Simulation summary

formula & symmetry & system & experiment & theory & remark & result \\
\hline
scandium gallium nitride (Sc$_2$GaN$_3$) & P$\bar{3}$m1, #164 & - & - & WC & - & directional harmonic mean hole mass ⟨1/m$_h$*⟩⁻¹ 0.606 m₀ \\
spinel LiO$_4$Ti$_2$ & - & - & - & RPBE & - & N(E) within ~0.4 eV of E$_F$ 0.342 states/eV per atom \\
NbO$_2$SSr & P4/mmm, #123 & - & - & PBE & - & elastic constant C$_{33}$ 193.9 GPa; elastic constant C$_{44}$ 32.36 GPa; VRH Poisson's ratio 0.283; polycrystalline longitudinal sound velocity 6.576 km/s; polycrystalline shear wave velocity 3.615 km/s; θ$_D$^el 469.4 K \\
SrPb & Cmcm & +2% uniaxial strain along [100] & unstrained SrPb (Cmcm): volume 35.66 Å³/atom (diffraction) & PBE+D3 & - & average volume per atom 37.2 A^3/atom \\
Co3NiCu2 & Cm & -2% uniaxial strain along [010] & - & EAM (force field) & - & average volume per atom 11.2 A^3/atom \\
lead cadmium selenide (PbCdSe$_2$) & P4mm, #99 & - & - & AM05 & - & calculated band gap E$_g$ 0.00 eV \\
STeW & - & two-dimensional crystal & - & PBE & - & unit-cell parameter a 3.366 Å; average nearest-neighbour interatomic distance 2.538 Å; thickness d from the bottommost to the topmost atom 3.393 Å; shortest W–neighbor distance in the first coordination shell 2.443 Å; maximum first-shell W–neighbour separation r$_{max}$ 2.727 Å \\
gold vanadium oxide (Au$_4$V$_2$O$_7$) & P$\bar{3}$m1, #164 & in the Tl$_4$V$_2$O$_7$ lattice & - & HSE06 & - & calculated band gap E$_g$ 1.22 eV \\
Ge$_3$Si$_{12}$Sn & R3m, #160 & +0.75% equibiaxial strain in (0001) & - & PBEsol & - & calculated band gap E$_g$ 0.00 eV \\
iridium nickel silicide (Ir$_2$NiSi$_6$) & I4/mmm, #139 & - & - & PET-OMat-S (machine-learned potential) & - & elastic constant C$_{44}$ 45.76 GPa \\
scandium copper indium oxide (ScCu$_4$In$_3$O$_8$) & C2/m, #12 & -1.6% equibiaxial strain in (001) & - & PBE & - & energy difference ΔE with respect to the unstrained lattice 5.309 meV atom⁻¹; average in-plane normal stress (+ tensile, − compressive) -3.534 GPa \\
Ge$_3$Si & P$\bar{4}$m2, #115 & - & - & PBE & - & modulus of rigidity (Hill average) 50.87 GPa; modulus of elasticity (Hill average) 121.5 GPa; elastic constant C$_{11}$ 140.7 GPa; elastic constant C$_{12}$ 17.32 GPa; elastic constant C$_{13}$ 40.83 GPa \\
alpha-LiAlO2 & R-3m & -0.5% biaxial strain in the (0001) plane & - & rigid-ion Morse (force field) & - & energy difference ΔE with respect to the unstrained lattice 0.656 meV atom⁻¹; average in-plane normal stress (+ tensile, − compressive) -2.671 GPa \\
CGeSi$_2$ & P3m1, #156 & uniaxial strain ε = -2.25% along [0001] & - & r²SCAN & - & average volume per atom 15.0 A^3/atom \\
cesium gold copper chloride (CsAuCuCl$_3$) & Ama2, #40 & - & - & PBE & - & ΔE$_f$ -0.87 eV atom⁻¹ \\
Ba2LaTaO6 & Pmm2 & - & - & LAK & doubtful: it includes the strain energy of another functional's geometry & ΔE$_f$ -3.33 eV atom⁻¹ \\